DFT results

| compound | symmetry | case | theory | remark | result | experimental value |
|---|---|---|---|---|---|---|
| InBAsSb | No. 25 | - | GGA-PBEsol | - | electronic DOS in a window of about ±0.2 eV centered on the Fermi energy 0.474 states/eV per atom; mean Fermi velocity ⟨vF⟩ 6.707 10⁵ m/s | - |
| platinum (Pt) | - | - | TPSS | - | K0 272 GPa | bulk modulus = 276 GPa (fcc, 298 K, annealed) |
| Mn6AgAlC2 | P4/mmm | - | GGA-PBEsol | - | stiffness matrix element C13 93.71 GPa; stiffness matrix element C33 360.6 GPa; stiffness matrix element C44 83.69 GPa; maximum atom-resolved spin moment 2.587 μ_B | - |
| dialuminum tritelluride (Al2Te3) | No. 164 | - | PBEsol+D3(BJ) | - | electronic DOS in a window of about ±0.2 eV centered on the Fermi energy 0.346 states/eV per atom | - |
| ordered Ba0.5Sr0.5Au5 | No. 191 | +0.8% [0001] uniaxial strain | GGA-PBEsol | - | crystallographic density Dx 14.42 g/cm³; average lateral strain -0.295 % | - |
| Al2GaScN4 | No. 99 | - | r²SCAN | doubtful: it includes the strain energy of another functional's geometry | heat of formation -1.21 eV/atom | - |
| AlTi6Sb | No. 187 | P = 7.5 GPa | GGA-PBE | - | electronic DOS in a window of about ±0.2 eV centered on the Fermi energy 1.003 states/eV per atom | - |
| paraelectric lithium metaniobate | - | - | MACE-MPA-0 (machine-learned potential) | without LO-TO splitting | top zone-centre optical mode 854 cm⁻¹ | LiNbO3 (R-3): highest zone-centre phonon = 738 cm⁻¹ (powder, Raman scattering) |
| ordered Ta0.5Nb0.5N | No. 38 | ordering with Amm2 symmetry, 58% of pairs unlike | PET-OMAD-S (machine-learned potential) | - | K0 307 GPa | - |
| ordered NbAs0.5P0.5 | No. 44 | +1% [100] uniaxial strain | GGA-PBE | - | cell volume per atom 16.9 Å³ per atom | - |
| Ga3Zr | No. 139 | lattice parameters set to TiGa3 values | GGA-PBE | - | mean nearest-neighbour distance 2.693 Å; mean distance between the zirconium site and the 12 closest atoms 2.841 Å | - |
| Ti5CN4 | No. 166 | (11-20) in-plane biaxial strain of -3% | GFN1-xTB (tight binding) | - | cell volume per atom 9.0 Å³ per atom | - |